Within AFQMC on the volume (with the RPA's size correction), rhombohedral calcium cyanamide (CaCN2) [#166] is found to have a B_0 (AFQMC) of 72.7 GPa, a V_AFQMC of 14.46 A^3/atom and a relative AFQMC correction to the equilibrium volume of -0.1 %. When CaCN2 (R-3m) is measured, the volume is 14.54 Å³/atom (diffraction).